DFT results

When Pt (space group #204) is calculated with DFT (r2SCAN), the volume is 15.8 Å³/atom. In experiments on Pt (Fm-3m), the volume is 15.08 Å³/atom (diffraction). When Tl2Te3 (space group #9) is calculated with DFT (r2SCAN), the volume is 36.6 Å³/atom. As measured, it has a volume of 32.91 Å³/atom (diffraction).